First-principles data

ZnBeO2(1 1 0) surface [No. 122], thickness t = 6.1 Å | PET-OMAD-S (machine-learned potential) | surface energy γ 1.3 J/m2
TlCsClBr [No. 99] | GGA-PBEsol | hole eff. mass (directional harmonic avg.) 0.594 m0
TiNb5CrWC4 [Pm] | r2SCAN meta-GGA | average DOS within approximately ±0.4 eV of the Fermi level 0.457 states/eV per atom
TaMoN2 [P3], V substituting for Mo (site 2 of 3), 1 in 9 | r2SCAN meta-GGA | average DOS within approximately ±0.4 eV of the Fermi level 0.490 states/eV per atom
skutterudite Ru4EuP12, Os_Ru defect, 1/8 substitution | r2SCAN meta-GGA (remark: doubtful: it includes the strain energy of another functional's geometry) | substitutional energy 0.3 eV
PtSeTe, Va_Se^{0} defect (site 1 of 3) in a sheet, supercell size: 36 atoms | GGA-PBE | average DOS within approximately ±0.4 eV of the Fermi level 0.294 states/eV per atom
MoW2N3 [No. 187] | r2SCAN meta-GGA | average DOS within approximately ±0.4 eV of the Fermi level 0.514 states/eV per atom
Li5SbO5 [No. 12], H_i^{0} defect, supercell size: 44 atoms | r2SCANh | computed maximum bandgap in the neighbourhood of the Fermi energy 3.503 eV | computed energy gap between occupied and unoccupied states 0.000 eV
GaSe, 2D form | WC | valence band maximum below the vacuum level 5.8 eV
Hf2S3Se, 2D form | HSE06 hybrid DFT | electron affinity 4.8 eV
sulvanite Cu3NbSe4 [P-43m] | GGA-PBEsol | cell volume per atom 22 A^3/atom
Cs2MnTe2 [C2/c] | GGA-PBE | maximum local spin moment 4.109 μ_B
MgO(1 1 0) surface [No. 225], thickness t = 19.3 Å | r2SCAN+D4 | electron affinity 2.1 eV [experiment: MgO (rocksalt, Fm-3m): electron affinity = 0.85 eV (300 K)]
B20 OsSi | HSE06 hybrid DFT | computed E_gap 1.2 eV [experiment: band gap = 0.34 eV (direct)]
Ti3TlN [Pm-3m] | GGA-PBE | unit-cell parameter a 4.209 Å [experiment: a = 4.191 Å (powder)]
TiSiC2 [No. 156], Sb_Si defect (site 1 of 2), 1/8 substitution | PET-OMat-S+D3(BJ) (machine-learned potential) | substitutional energy 2.2 eV
perovskite ZrBaS3(1 0 0) surface [No. 62], thickness t = 10.8 Å | GGA-PBEsol | electron affinity 4.8 eV
Ni2TiSrSb2(11-20) surface [No. 160], thickness t = 8.6 Å | MACE-MPA-0 (machine-learned potential) | surface energy γ 1.0 J/m2
Cu2ThGe2(1 0 0) surface [No. 139], thickness t = 6.2 Å | PET-MAD-S 1.6 (machine-learned potential) | surface energy γ 1.6 J/m2
SnPb2S3(0 1 0) surface [No. 11], thickness t = 8.4 Å | TPSS | electron affinity 3.2 eV
BiBaO2Cl [No. 63] | GGA-PBEsol | formation energy -2.1 eV/atom
NbS2 [No. 164], 2D form, layer count 2 | vdW-DF | cleavage energy Ecl 0.4 J/m2
zinc-blende CdTe [No. 216] | GGA-PBE | computed maximum bandgap in the neighbourhood of the Fermi energy 0.585 eV | computed energy gap between occupied and unoccupied states 0.585 eV [experiment: band gap = 1.47 eV (direct)]
hexagonal PbPt(10-10) surface, thickness t = 14.9 Å | GGA-PBE (remark: doubtful: it includes the strain energy of another functional's geometry) | surface energy γ 0.7 J/m2